B5P3As2 [R3m] (+3% uniaxial strain along [0001], other dimensions held) was studied in hybrid DFT (HSE06), where its theoretical smallest direct gap equals 3.494 eV.

SrO2 [I4/mmm] was studied in GW (G0W0@PBE), where its theoretical smallest direct gap equals 5.189 eV.

AlB3P4 [P-43m] was studied in DFT (LDA), where its theoretical smallest direct gap equals 0.880 eV.

Within hybrid DFT (HSE06), Ca4AsNbS8 [C2/m] (remark: doubtful: the gap is so narrow that the bands may be crossed or inverted) is found to have a theoretical smallest direct gap of 0.744 eV.

m-zirconium(IV) oxide (+3% biaxial strain in the (001) plane) was studied in PBE0@PBE, where its theoretical smallest direct gap equals 6.199 eV. Measurements on unstrained ZrO2 (monoclinic, P21/c) find a smallest direct gap of 5.3 eV (electron energy loss spectroscopy).

Within GFN1-xTB (tight binding), GeSi2N4 [Pm] (+1.6% uniaxial strain along [001], other dimensions held) is found to have a theoretical smallest direct gap of 3.667 eV.

Within HSE06@PBE, In2AlP2As [P3m1] (at 6 GPa) is found to have a theoretical smallest direct gap of 1.762 eV.

barium tungsten oxide (Ba2WO5) [Pnma] was studied in DFT (PBEsol), where its theoretical smallest direct gap equals 2.802 eV. As measured, Ba2WO5 (Pnma) has a band gap of 3.9 eV (powder, UV-vis diffuse reflectance).